Calculated properties

Within LDA, wurtz-stannite Cu₂ZnSiS₄ is found to have a formation energy of -0.62 eV per atom. Within LDA, γ-CuBr [F-43m] is found to have a lattice constant a of 5.503 Å. When it is measured, a = 5.69 Å (γ, cubic). Within PET-OMATPES (a learned potential that was trained on r2SCAN), at its own relaxed structure and not DFT's, C15 NbCr2 [Fd-3m] is found to have a formation energy of -0.03 eV per atom. Measurements on it find a formation enthalpy of -5 kcal/mol, or -0.0723 eV/atom (298 K). cubic UO₂ [Fm3̄m] was studied in BLYP, where its formation energy equals -3.50 eV per atom. As measured, it has a formation enthalpy of -1130 kJ/mol (293 K). Within BEEF-vdW, strontiofluorite (SrF₂) is found to have a longitudinal speed of sound of 4.92 km/s, a transverse speed of sound of 2.72 km/s and a Debye temperature of 348 K. Measurements on it find a longitudinal speed of sound of 5.435 km/s (fluorite), a transverse speed of sound of 2.84 km/s (fluorite, polycrystal) and a Debye temperature of 380 K. Within B3LYP, cubic Fe₃Al [Fm3̄m] is found to have a spin moment of Fe of 2.95 μB. Experiment gives it an ordered moment of 1.5 μB (for Fe). orthorhombic CsPbBr₃ was studied in revPBE (remark: of the electrons alone, at long wavelengths), where its refractive index equals 2.00 and its birefringence equals 0.0112. Within LAK, calcite-type FeBO₃ (remark: in its own antiferromagnetic order) is found to have a magnetic moment of 0.00 μB per atom. HgCl [I4/mmm] was studied in r²SCAN, where its highest phonon at Γ with LO-TO splitting equals 282 cm⁻¹. B2 TiOs [Pm-3m] was studied in r2SCAN0, where its volume equals 14.4 Å³ per atom. Experimentally, TiOs (Pm-3m) has a volume of 14.61 Å³/atom (diffraction). Within HSE06+D3, stibnite Sb₂S₃ is found to have a bulk modulus of 36 GPa. When Sb2S3 (Pnma) is measured, the bulk modulus is 26.9 GPa (pressure-volume equation of state). zincochromite (ZnCr₂O₄) was studied in PBE+U, where its static dielectric constant equals 10.2. Within rVV10, NH6AsO4 [I-42d] is found to have a lattice constant a of 7.653 Å and a lattice constant c of 7.723 Å. In the lab, it shows a = 7.698, c = 7.719 Å. Within BLYP, BaZnF4 [Cmc21] is found to have a volume of 16.2 Å³ per atom. When BaZnF4 (Cmc21) is measured, the volume is 14.85 Å³/atom (295 K, diffraction). hexagonal Mn₃Ge was studied in PBE0, where its lattice constant a equals 5.755 Å and its lattice constant c equals 4.544 Å. Measurements on it find a = 5.36, c = 4.32 Å (hexagonal DO19). Within LAK, triclinic Fe₂B₂O₅ [P1̄] is found to have a formation energy of -2.06 eV per atom.